Simulation summary

r2SCANh predicts that SnPbSi6 (P-42m) has a calculated energy gap of 0.32 eV.
DFT-PBE gives Zr3MoC4 (C2/m) ([001] axis strained by +4.5%, remaining dimensions unchanged) a calculated energy gap of 0.00 eV.
DFT (LDA) gives VMo3P4 (Pmm2) a calculated energy gap of 0.00 eV.
DFT-r2SCAN gives alpha-CuAlCl4 (+1.5% shear, axes [001] and [110]) a calculated energy gap of 3.12 eV. As measured, unstrained CuAlCl4 (P-42c) has an optical gap of 4.39 eV (powder, diffuse reflectance).
DFT-PBE gives ordered Sn0.25Ge0.125Si0.625 (R3m) (biaxial ε_∥ = +2%, (100) plane) a calculated energy gap of 0.00 eV.
GW (G₀W₀@PBE) predicts that TeO3 (R-3c) has a calculated energy gap of 2.77 eV. In experiments on it, the band gap is 3.25 eV (VF3-type rhombohedral (phase I, beta-TeO3), powder).
DFT-PBEsol gives NaLa2FeO6 (R-3) (+2% (11-20) biaxial strain, out-of-plane dimension fixed) a calculated energy gap of 0.66 eV.
PBEsol+U gives Be3CoO4 (I-42m) a calculated energy gap of 3.29 eV.
GW (G₀W₀@LDA) predicts that cubic SrHfO3 has a calculated energy gap of 5.86 eV. Experimentally, it has a band gap of 6.1 eV (cubic perovskite).
HSE06@PBE predicts that γ-P3N5 ([001] axis strained by -3.6%, remaining dimensions unchanged) has a calculated energy gap of 4.23 eV. Experiment gives P3N5 (amorphous) an optical gap of 5.1 eV (film, approximate value).
DFT-PBE gives PdNiSi2 (Pmn21) (under uniaxial strain of +1.2% in the [010] direction) a calculated energy gap of 0.00 eV.
DFT-PBEsol gives PbSnZr2O6 (R3m) a calculated energy gap of 2.56 eV.
GW (G₀W₀@PBE) gives wurtzite ZnO (P63mc) a calculated energy gap of 1.87 eV. Measurements on it find a band gap of 3.35 eV (300 K).
HSE06@PBE gives SnGe2STe2 (Cm) a calculated energy gap of 0.92 eV.
GW (G₀W₀@PBE) gives ordered In0.5Al0.5P (R3m) (pressure: 8 GPa) a calculated energy gap of 1.81 eV. Experiment gives In0.5Al0.5P (zincblende random alloy, F-43m) a smallest direct gap of 2.6 eV (film, low-temperature optical absorption).
GW (G₀W₀@PBE) predicts that ScBiO2Te (I4mm) has a calculated energy gap of 1.31 eV.
WC gives SrCu2P2O6 (I4/mcm) a calculated energy gap of 0.00 eV.
rev-vdW-DF2 gives H2PtO2 (P-3m1) a calculated energy gap of 0.00 eV.
revPBE gives a 2D slab of ordered WS1.5Se0.5 a calculated energy gap of 1.74 eV.
DFT (LDA) predicts that CuAl7 (C2/m) (-3.6% biaxial strain in the (001) plane, other dimensions held) has a calculated energy gap of 0.00 eV.
PBE0 gives ZnPbSSe (R3m) a calculated energy gap of 1.03 eV.
DFT-PBEsol predicts that ScTaGe2Te2 (P4mm) has a calculated energy gap of 0.00 eV.
HSE06@PBE predicts that AlTaO4 (C2/m) (-3% (001) biaxial strain, out-of-plane dimension fixed) has a calculated energy gap of 6.10 eV.
DFT-PBEsol gives Pb2Zn2TeSe3 (Fmm2) a calculated energy gap of 0.46 eV.
revPBE gives MgAg6P4 (P-6m2) a calculated energy gap of 0.00 eV.
DFT-PBEsol gives CaY2CrO6 (R-3) (pressure: 4 GPa) a calculated energy gap of 0.00 eV.
TPSS predicts that Re2Ag (Cmmm) has a calculated energy gap of 0.00 eV.
DFT-r2SCAN gives Y3Sc4N7 (C2/m) (C2/m order with 43% unlike pairs) a calculated energy gap of 0.44 eV.
GW (G₀W₀@PBE) gives AlNbO4 (P-4m2) a calculated energy gap of 3.55 eV.
DFT (LDA) gives SnSi5 (P3m1) (+1% (0001) biaxial strain, out-of-plane dimension fixed) (remark: doubtful: the gap is so narrow that the bands may be crossed or inverted) a calculated energy gap of 0.03 eV.
rev-vdW-DF2 gives Nb2SSeTe2 (P3m1) a calculated energy gap of 0.00 eV.
DFT-HSE06 gives InScNP (P3m1) (+1.5% biaxial strain in the (0001) plane) a calculated energy gap of 1.71 eV.